Task: estimate the r2SCAN meta-GGA result for Ti2Sn2Te3SSe4 (P1) (+1.2% shear strain between [010] and [001]).
Answer: strain energy per atom 0.155 meV/atom and shear stress component 0.126 GPa

Q: What does DFT (PBEsol) give for Ti₃Cu₂Al (P4/mmm)?
A: The V/N is 14.4 Å³ per atom.

Q: What does r2SCAN meta-GGA give for Co3InN (Pm-3m) (remark: doubtful; without LO-TO splitting)?
A: The highest phonon wavenumber at q = 0 (without LO–TO splitting) is 545 cm^-1.

Q: What does optPBE-vdW give for Ti6Al2C (P4/mmm)?
A: The V/N is 15.6 Å³ per atom.

Task: estimate the GW (G0W0@PBE) result for KCl (same cell size and shape as TlCl).
Answer: calculated bandgap energy 8.11 eV
When unstrained KCl (rocksalt, Fm-3m) is measured, the band gap is 8.4 eV.

Task: estimate the DD-RSH-CAM result for CaHgO₂ (P6₃/mmc).
Answer: calculated minimum direct energy gap 5.151 eV

Q: What does PET-OMat-S (machine-learned potential) give for NiAs-type PtSn (P63/mmc) (+1.5% biaxial strain in the (0001) plane)?
A: The V/N is 21.2 Å³ per atom.
In experiments on unstrained PtSn (P63/mmc), the volume is 19.78 Å³/atom (diffraction).

Task: estimate the TM result for L12 MnNi3 (Pm-3m) (+1.6% biaxial strain in the (001) plane).
Answer: magnetization M 1.29 μB/atom
Measurements on unstrained MnNi3 (Cu3Au type, Pm-3m) find a saturation moment per atom of 1.1 μB (0 K, ordered state).

Task: estimate the rev-vdW-DF2+U result for CaNi₄O₈ (R-3m) (uniaxial strain ε = -1% along [0001]).
Answer: magnetization M 0.15 μB/atom

Task: estimate the r2SCAN meta-GGA result for Nb₃WCN₂ (Imm2).
Answer: theoretical density 10.11 g/cc, nearest-neighbor distance averaged over all atoms 2.148 Å, unit-cell edge length a 4.380 Å, cell length b 4.401 Å, lattice constant c 8.565 Å and mean W-site bond distance (CN = 4) 2.154 Å

Task: estimate the MACE-MPA-0 (machine-learned potential) result for Ti₄O (Pm-3m).
Answer: V/N 13.8 Å³ per atom

Task: estimate the r2SCAN+SOC result for SrCaAl4Pt2Pb2 (Amm2).
Answer: density of states N(E) averaged over approximately E_F ± 0.4 eV 0.332 states/eV per atom and mixing energy relative to SrAl₂PtPb and CaAl₂PtPb in the I4mm structure 4.411 meV/atom

Q: What does MS-PBEl give for CaAg₂Sn₃ (P6/mmm)?
A: The density of states N(E) averaged over approximately E_F ± 0.2 eV is 0.395 states/eV per atom.

Task: estimate the DFT-LDA result for Li₂CdIn (F-43m) (same cell size and shape as Li₂IrIn).
Answer: density of states N(E) averaged over approximately E_F ± 0.2 eV 0.207 states/eV per atom and Fermi-surface average of v_F 12.28 10⁵ m/s

Q: What does DFT-LDA give for half-Heusler NbFeBi?
A: The enthalpy of formation is -0.11 eV/atom.

Task: estimate the DFT (PBEsol) result for La₄O₂TeS₃ (Cm).
Answer: V/N 23.2 Å³ per atom

Q: What does PET-OMAD-S (machine-learned potential) give for Hf₂SnSb₃ (P-4m2) (+1.5% (100) biaxial strain)?
A: The V/N is 23.6 Å³ per atom.

Q: What does DFT (PBEsol) give for ZrAuAl (P63/mmc)?
A: The V/N is 17.9 Å³ per atom.

Task: estimate the DFT-LDA result for CaCd₂ZnSe₄ (R3m) (under 4 GPa) (remark: without LO-TO splitting).
Answer: highest phonon wavenumber at q = 0 (without LO–TO splitting) 292 cm^-1

Task: estimate the HSE06 hybrid DFT result for PbZn₃Se₂STe (Cm).
Answer: theoretical density 5.710 g/cc, nearest-neighbor distance averaged over all atoms 2.510 Å, unit-cell edge length a 8.154 Å, cell length b 8.562 Å, lattice constant c 6.058 Å and conventional unit cell angle β 97.52 °

Q: What does PET-OMAD-S (machine-learned potential) give for Ta3VNb2Ru2 (Fmmm)?
A: The enthalpy of formation is -0.21 eV/atom.

Q: What does DD-PBE0 give for Rb₂MoOBr₅ (I4mm) (same cell size and shape as Cs₂MoOBr₅)?
A: The maximum site-projected spin moment is 0.497 μ_B.

Q: What does HSE06 hybrid DFT give for Y₃SbSe₂ (Immm)?
A: The enthalpy of formation is -1.79 eV/atom.

Task: estimate the r2SCAN meta-GGA result for Zr₅W (C2/m) (same cell size and shape as Ta₅W).
Answer: density of states N(E) averaged over approximately E_F ± 0.2 eV 1.130 states/eV per atom

Q: What does TM give for K₃Co₂BiO₆ (C2/m) (remark: not the ground state)?
A: The density of states N(E) averaged over approximately E_F ± 0.4 eV is 0.443 states/eV per atom, the spin polarisation of the electronic states near the Fermi level is -97.01 % and the maximum site-projected spin moment is 2.639 μ_B.

Q: What does PBEsol+DMFT give for Lu2Pd2PBiO2 (P4mm)?
A: The largest screened d-shell local moment in the paramagnetic phase is 0.045 μ_B, the largest equal-time local magnetic moment of any d shell is 0.775 μ_B and the mass enhancement m*/m is 1.028.

Q: What does DFT (PBEsol) give for Sr₆Ca₂N₄Se (R3m) (+0.8% (0001) biaxial strain) (remark: without LO-TO splitting)?
A: The highest phonon wavenumber at q = 0 (without LO–TO splitting) is 425 cm^-1.

Q: What does r2SCAN meta-GGA give for MoCu3 (Pmmm)?
A: The lowest q = 0 optical phonon frequency ν_opt (minus sign if imaginary) is 89.84 cm^-1.

Task: estimate the DFT (PBEsol) result for AuIrO2 (P63/mmc).
Answer: enthalpy of formation -0.30 eV/atom

Q: What does HSE06 hybrid DFT give for Mg₃BN₃ (P4/mmm) (+2% (001) biaxial strain)?
A: The calculated minimum direct energy gap is 1.292 eV.

Q: What does HSE06 hybrid DFT give for K₂CsOBr (P4/mmm)?
A: The calculated bandgap energy is 1.56 eV.

Task: estimate the DFT (PBEsol) result for RhIn₂ (I4/mcm).
Answer: V/N 19.5 Å³ per atom